Computed values

crystal  space group  system  experiment  functional  remark  result
PbAl2ZrO6  I-42m, no. 121  at a pressure of 15 GPa  -  PBEsol  -  mean atomic volume 9.7 Å^3/atom
ZnSiO3  C2/m, no. 12  +3% [010] uniaxial strain, lateral dimensions fixed  -  PBE  -  avg. NN distance rNN 1.779 Å; smallest first-neighbour distance of silicon 1.671 Å; distance from Si to its farthest first-shell neighbor 2.025 Å
Mg2CdZnO4  Pm, no. 6  -  -  MACE-MPA-0 (machine-learned potential)  -  ΔEf -2.04 eV/atom
Al3PAs2  Imm2, no. 44  -1% [100] uniaxial strain  -  PET-OMat-S (machine-learned potential)  -  mean atomic volume 22.5 Å^3/atom
CsBiSeTe  Pmm2, no. 25  -  -  PBE  -  ΔEf -0.51 eV/atom
Pt2Si3  P63/mmc, no. 194  -  -  rVV10  -  density of states N(E) averaged over approximately EF ± 0.2 eV 0.317 states/eV per atom
BaSrTi2O6  Amm2  -  BaSrTi2O6 (alloy, Pm-3m): band gap = 3.46 eV (film, optical absorption edge)  PW91  -  calculated energy gap 1.92 eV
K2NiF4-type Ca2SiO4  I4/mmm, no. 139  -  -  PBE+U  -  calculated min. direct gap 5.138 eV
rock-salt InTe  -  -  -  PBE+D3(BJ)  without LO-TO splitting  highest-frequency Γ mode without LO–TO splitting 91 cm⁻¹
HfZrTa3NbC6  Cm  +1.5% uniaxial strain along [001]  -  optB88-vdW  -  density of states N(E) averaged over approximately EF ± 0.4 eV 0.304 states/eV per atom
Mg3P2  P-3m1, no. 164  -  Mg3P2 (Ia-3): formation enthalpy = -464.6 kJ/mol (298 K, relative to white phosphorus)  PBEsol  -  ΔEf -0.65 eV/atom
Sr2CaO3  P-3m1  +1.2% biaxial strain in the (0001) plane  -  PBE  without LO-TO splitting  highest-frequency Γ mode without LO–TO splitting 444 cm⁻¹